First-principles data

In2Al4As5Bi (P3m1, no. 156), (0001) biaxial strain, ε = -1.5%
functional: HSE06
mean atomic volume: 25.5 Å³/atom

CuPrO3 (R-3c, no. 167), under +1.12% shear between [11-20] and [0001]
functional: PBEsol+DMFT
maximum long-time d-shell magnetic moment in the paramagnetic phase: 0.129 μ_B
maximum equal-time d-shell moment: 0.942 μ_B
quasiparticle mass enhancement factor m*/mb: 1.344

BaKTeF (P4/nmm, no. 129)
functional: PBEsol
calculated E_gap: 2.07 eV

Rb2LiAlH6 (Fm-3m)
functional: LAK
strong-absorption edge at α = 10 × 10⁴ cm⁻¹: 5.506 eV
reflectance at 589 nm: 9.034 %
n at 589 nm: 1.859
extinction coefficient κ (λ = 589 nm): 0.000
n at 193 nm: 2.439
extinction coefficient κ (λ = 193 nm): 1.550

HoAgRb2F6 (P4/mmm, no. 123)
functional: r2SCAN
remark: doubtful: it includes the strain energy of another functional's geometry
configurational energy (I4/m ordering taken as zero): 57.89 meV atom⁻¹

TiWIr6 (P-6m2)
functional: HSE06
mean atomic volume: 14.2 Å³/atom

zincblende Si0.5Ge0.5, -2.4% [001] uniaxial strain
functional: HSE06
calculated min. direct gap: 2.454 eV
strain energy: 4.644 meV atom⁻¹
axial stress under uniaxial loading (tensile positive): -2.841 GPa

NiIr2Mo3Si3 (P3m1, no. 156), keeping the Mo3Co2NiSi3 lattice
functional: r2SCAN
density of states within about 0.2 eV of the Fermi energy: 0.474 states/eV per atom

rhombohedral graphite (C), at a pressure of 8 GPa
functional: LDA
mean atomic volume: 7.4 Å³/atom
experiment: C (R-3m) at ambient pressure: volume 8.74 Å³/atom (diffraction)

ordered SbGaS0.5Se2.5 (Cm, no. 8), +0.75% [001] uniaxial strain
functional: rev-vdW-DF2
strain energy: 0.217 meV atom⁻¹
axial stress under uniaxial loading (tensile positive): 0.433 GPa

HMnOI (Pmc21), -2% biaxial strain in the (010) plane
functional: r2SCAN
mean atomic volume: 16.5 Å³/atom

Cs2TlCl5 (I4mm), +1.5% uniaxial strain along [110]
functional: LAK
harmonic mean of the directional hole effective masses: 2.057 mₑ
strain energy: 0.226 meV atom⁻¹
axial stress under uniaxial loading (tensile positive): 0.174 GPa

MnN (I4/mmm, no. 139), (001) biaxial strain, ε = -1%
functional: TM
mean atomic volume: 8.7 Å³/atom

Ti3S4Te2 (P-3m1)
functional: HSE06+D3(BJ)
remark: doubtful: it includes the strain energy of another functional's geometry
formation enthalpy: -1.30 eV/atom

SnNiLa2O6 (P4/mmm, no. 123)
functional: AM05
density of states within about 0.2 eV of the Fermi energy: 0.168 states/eV per atom
spin polarization around the Fermi energy: 7.47 %
maximum local spin moment: 0.394 μ_B

AlRh3Ni3Ru (R3m, no. 160)
functional: r2SCAN
density of states within about 0.2 eV of the Fermi energy: 1.246 states/eV per atom